RbCr5S8 (C2/m): calculated and measured properties

Volume
- expt.: 18.40 Å³/atom (diffraction)
- calculated, PBEsol: 18.09 Å³/atom
- calculated, SevenNet-l3i5 (machine-learned potential): 19.18 Å³/atom
- calculated, r²SCAN: 18.96 Å³/atom
- calculated, PET-OMat-S (machine-learned potential): 19.18 Å³/atom